Simulation summary

compound  symmetry  system  functional  remark  result  experiment
trigonal CrTiN2  P-3m1, trigonal  -  RPBE  -  net moment 0.61 μB per atom  -
Ba2YCu5S6  C2/m  +1.5% biaxial strain in the (100) plane  DFT-PBE  -  lattice constant a 13.69 Å; lattice constant b 4.111 Å; lattice constant c 10.41 Å; density 4.957 g/cm³; mean distance to the nearest neighbour 2.458 Å; shortest distance from Y to its first shell of neighbours 2.761 Å  -
zinc blende SiGe  -  -0.8% biaxial strain in the (110) plane  DFT-PBEsol  -  volume 21.0 Å³ per atom  -
monoclinic Ni3CoTa4Si4  Pm, monoclinic  -  MS2  -  volume 13.1 Å³ per atom  -
Ga2AlN3  Cm  -4.5% biaxial strain in the (100) plane  MS2  -  computed smallest direct gap 2.675 eV  Ga2AlN3 (alloy, P63mc): band gap = 4.09 eV (film, photoluminescence peak)
Li2CuP  Fm-3m  -  WC  -  density of states within about 0.2 eV of the Fermi level 0.292 states/eV per atom; mean Fermi velocity 5.302 10⁵ m/s  -
monoclinic Nb2HfN3  C2/m, monoclinic  on the lattice of TaNb2N3  DFT-PBE  -  density of states within about 0.4 eV of the Fermi level 0.324 states/eV per atom  -
trigonal CdPbSe2  P3m1, trigonal  -  PBEsol0  -  computed band gap 1.92 eV  -
WMoSi4  C2/m  -4.5% biaxial strain in the (001) plane, other dimensions held  DFT-PBEsol  -  density of states within about 0.2 eV of the Fermi level 0.089 states/eV per atom; energy relative to the unstrained cell 111.8 meV/atom; mean in-plane stress, positive in tension -33.02 GPa  -
rhombohedral HgCaC2O6  R-3, rhombohedral  -  SevenNet-0 (machine-learned potential)  without LO-TO splitting  top optical phonon 1362 cm⁻¹  -
ottemannite Sn2S3  Pnma  +2.25% shear strain between [010] and [001]  rev-vdW-DF2  -  computed band gap 0.46 eV  unstrained Sn2S3 (Pnma): band gap = 1.1 eV
hexagonal NbFeAs2Cl2  P-6m2, hexagonal  +2% biaxial strain in the (0001) plane  PBE+D3(BJ)  -  lattice constant a 3.149 Å; lattice constant c 12.65 Å; density 5.647 g/cm³; mean distance to the nearest neighbour 2.464 Å; shortest distance from As to its first shell of neighbours 2.399 Å; longest distance from As to its first shell of neighbours 2.399 Å  -
cubic barium tin oxide  -  -2.4% biaxial strain in the (110) plane  PET-OMAD-S (machine-learned potential)  -  energy relative to the unstrained cell 16.49 meV/atom; mean in-plane stress, positive in tension -8.165 GPa  -
tetragonal rutile vanadium(IV) oxide  -  -  DFT-PBE  -  density of states within about 0.2 eV of the Fermi level 0.896 states/eV per atom  -
rhombohedral MnS (manganese monosulfide)  R-3m, rhombohedral  +1.6% biaxial strain in the (0001) plane  DFT-PBE  -  net moment 0.00 μB per atom  -
InLiO  Pmmm  at 9 GPa  DFT-PBEsol  -  density 6.350 g/cm³; mean distance to the nearest neighbour 2.082 Å; mean distance from the Li site to its 2 nearest neighbours 2.028 Å  -